Computed values

Formula & Space group & Case & Method & Remark & Result & experiment \\
\hline
AgCuC$_{4}$N$_{6}$ & Amm2, orthorhombic & under biaxial strain of +2% in the (001) plane & HSE06 hybrid DFT & - & calculated bandgap energy 3.66 eV & - \\
CaGe3Te4 & Pm & - & r²SCAN-L & - & energy at which optical absorption first reaches 10 per micrometre 1.075 eV; optical reflectance for 589 nm light 50.58 %; refractive index n (λ = 589 nm) 4.352; extinction coefficient κ (λ = 589 nm) 2.565; refractive index n (λ = 193 nm) 1.075; extinction coefficient κ (λ = 193 nm) 1.795 & - \\
IrCs$_{2}$Cl$_{2}$Br$_{4}$ & I4/mmm, tetragonal & - & r2SCAN meta-GGA & - & unit cell dimension a 7.355 Å; c 10.98 Å; calculated density 4.742 g cm⁻³; average nearest-neighbor distance 2.712 Å & - \\
AlGa$_{5}$B$_{2}$N$_{8}$ & P3m1, trigonal & - & GGA-PBEsol & - & directional harmonic mean hole mass ⟨1/m$_{h}$*⟩⁻¹ 0.645 m_0 & - \\
CaSr$_{3}$Se$_{4}$ & Pm$\bar{3}$m, cubic & - & GGA-PBEsol & - & static ε$_{r}$ 12.8 & - \\
CoPd$_{2}$Ti & P4/mmm, tetragonal & - & MS2 & - & E$_{f}$ -0.52 eV/atom & - \\
Li$_{2}$Se$_{2}$SbPS$_{2}$ & Pm, monoclinic & - & PET-MAD-S 1.6 (machine-learned potential) & - & compression modulus 29 GPa & - \\
CeCu2Si2 & I4/mmm & at 8 GPa & r2SCAN meta-GGA & - & unit cell dimension a 3.988 Å; c 9.576 Å; calculated density 7.053 g cm⁻³; average nearest-neighbor distance 2.474 Å; minimum first-shell coordination distance d$_{min}$ of Cu 2.346 Å; longest Cu–neighbour distance in the first coordination sphere 2.346 Å & CeCu2Si2 (I4/mmm) at ambient pressure: a = 4.1, c = 9.91 Å (X-ray powder diffraction) \\
Pt$_{2}$SnSeS$_{2}$ & C2/m, monoclinic & - & r²SCAN+rVV10 & - & E$_{f}$ -0.48 eV/atom & - \\
Cs2MnCl4 & I4/mmm & - & MACE-MPA-0 (machine-learned potential) & not the ground state & atomic volume 32.8 Å³ per atom & - \\
SnInCa & P6$_{3}$/mmc, hexagonal & at p = 1.5 GPa & DFT-LDA & - & near-Fermi-level density of states (DOS, window half-width ≈ 0.2 eV) 0.346 states/eV per atom & - \\
SnBiPS$_{6}$ & R3, rhombohedral & under biaxial strain of -1.5% in the (0001) plane & r²SCAN+D3(BJ) & - & ε$_{⊥}$ (normal to the (0001) plane) 2.002 % & - \\